DFT results

At the GGA-PBE level, Ca2Au2Pb (P4/mbm) (-1% uniaxial strain along [110]) (remark: doubtful) shows an energy relative to the unstrained cell of 0.406 meV/atom. According to GGA-PBE, orthorhombic Nb2AsP (Imm2) (remark: doubtful) has a density of states within about 0.2 eV of the Fermi level of 0.183 states/eV per atom. At the PET-OMat-S (machine-learned potential) level, rhombohedral AlVC2 (R3m) (remark: without LO-TO splitting) shows a highest zone-center phonon of 802 cm⁻¹. When Li8GeO6 (P63cm) is measured, the volume is 9.37 Å³/atom (diffraction). At the DFT-LDA level, hexagonal Li8GeO6 (P63cm) shows a volume of 8.8 Å³ per atom. According to revTPSS, Zn3Sb2 (Pn-3m) (remark: doubtful) has a density of states within about 0.2 eV of the Fermi level of 0.284 states/eV per atom. Experiment gives Al0.5In0.5P (alloy, F-43m) a smallest direct gap of 2.69 eV (film, 5 K). According to GW (G0W0@LDA), CuPt-type InAlP2 has a computed smallest direct gap of 2.061 eV. According to GGA-PBE, orthorhombic ZnGeN2 (+2.4% biaxial strain in the (010) plane) has a hole mass (harmonic mean over directions) of 0.428 m_e, an energy relative to the unstrained cell of 13.47 meV/atom and a mean in-plane stress, positive in tension of 7.634 GPa. According to GGA-PBE, a free-standing 2D crystal of WSe2 has an electron affinity of 3.55 eV. According to optB88-vdW, monoclinic HfPtS4 (P2/m) has an electron effective mass of 0.41 electron masses. At the PET-OMAD-S (machine-learned potential) level, hexagonal InAlSe3 (P63/mmc) shows a lowest optical phonon at the zone centre (negative if imaginary) of -81.06 cm⁻¹. At the GGA-PBEsol level, cubic CsRbGeI6 (F-43m) shows a volume of 39.5 Å³ per atom. According to r²SCAN, monoclinic InGaO3 (Cm) has an electron effective mass of 0.21 electron masses. At the MS2 level, tetragonal KLi2CuO2 (I4mm) shows an electron effective mass of 0.97 electron masses. At the GGA-PBE level, trigonal Sn7Ge3Si2 (P3m1) (-1.6% uniaxial strain along [1-100]) shows a mean transverse strain of 0.559 %. At the r²SCAN level, trigonal Ag2ScAlO4 (P-3m1) shows a volume of 12.4 Å³ per atom. According to PBE+D3(BJ), orthorhombic PbTiCSn (Pmm2) has a volume of 21.7 Å³ per atom. According to HSE06@PBE, trigonal Ga5AlN6 (P3m1) has a computed band gap of 3.20 eV. At the GGA-PBEsol level, monoclinic YGa2N3 (Cm) (at 7.5 GPa) shows a longest distance from Ga to its first shell of neighbours of 2.047 Å and a change in volume of -4.955 %. According to GGA-PBE, cubic Na3Mn4Ge4 (I-43m) has a magnetic moment of 0.98 μB per atom. At the GGA-PBE level, trigonal Al5GaP6 (P31m) (-1.6% biaxial strain in the (0001) plane) shows a strain normal to the (0001) plane of 0.769 %. According to GGA-PBE, cubic CaTiO3 (Pm-3m) has an electron effective mass of 0.56 electron masses. According to SevenNet-0 (machine-learned potential), cubic SrMgFeH6 (F-43m) (on the lattice of BaMgFeH6) has a lowest optical phonon at the zone centre (negative if imaginary) of -510.0 cm⁻¹. According to r²SCAN, a sheet of VMoO5 (+1% uniaxial strain in its plane, at right angles to a shortest lattice vector) (remark: doubtful) has a largest spin moment on one atom of 0.631 μB. At the GGA-PBE level, TiO2 (P3221) (+1.6% biaxial strain in the (0001) plane) shows an energy relative to the unstrained cell of 1.912 meV/atom and a mean in-plane stress, positive in tension of 1.093 GPa. In the lab, TlCrO3 (Pnma) shows an ordered moment of 2.46 μB (for Cr, at 1.5 K, by neutron diffraction, on a polycrystal). At the r²SCAN level, orthorhombic TlCrO3 (Pnma) shows a largest spin moment on one atom of 2.830 μB. At the r²SCAN level, SnGe (P63/mmc) shows a density of states within about 0.2 eV of the Fermi level of 0.450 states/eV per atom, a mean Fermi velocity of 10.56 10⁵ m/s, a shear modulus (Hill average) of 18.27 GPa, a Young's modulus (Hill average) of 49.54 GPa, an energy relative to the P-3m1 structure of 143.0 meV/atom and a Poisson's ratio (Hill average) of 0.356. According to GGA-PBEsol, Sn3Si3N8 (R3) (remark: doubtful) has a hole mass (harmonic mean over directions) of 1.324 m_e. At the PBE+D3(BJ) level, LiAgSe (P4/nmm) (-2% biaxial strain in the (001) plane) shows an energy relative to the unstrained cell of 4.361 meV/atom and a mean in-plane stress, positive in tension of -2.061 GPa. According to r²SCAN, cubic La3Tl (Pm-3m) (-1.2% biaxial strain in the (001) plane) has a density of states within about 0.2 eV of the Fermi level of 1.296 states/eV per atom, a mean Fermi velocity of 2.919 10⁵ m/s, an energy relative to the unstrained cell of 1.174 meV/atom and a mean in-plane stress, positive in tension of -0.647 GPa. According to PBE+D3(BJ), hexagonal PtSTe (P-6m2) has a density of 9.583 g/cm³, a mean distance to the nearest neighbour of 2.594 Å, a lattice constant a of 3.589 Å, a lattice constant c of 11.02 Å and a mean distance from the Pt site to its 6 nearest neighbours of 2.594 Å. At the GGA-PBEsol level, monoclinic In6Se7 (P21/m) (-2.25% biaxial strain in the (100) plane) shows a longest distance from Se to its first shell of neighbours of 3.051 Å and a strain normal to the (100) plane of 2.029 %. At the PBE+D3(BJ) level, trigonal TaMoS3Se (P3m1) shows a density of states within about 0.2 eV of the Fermi level of 0.429 states/eV per atom.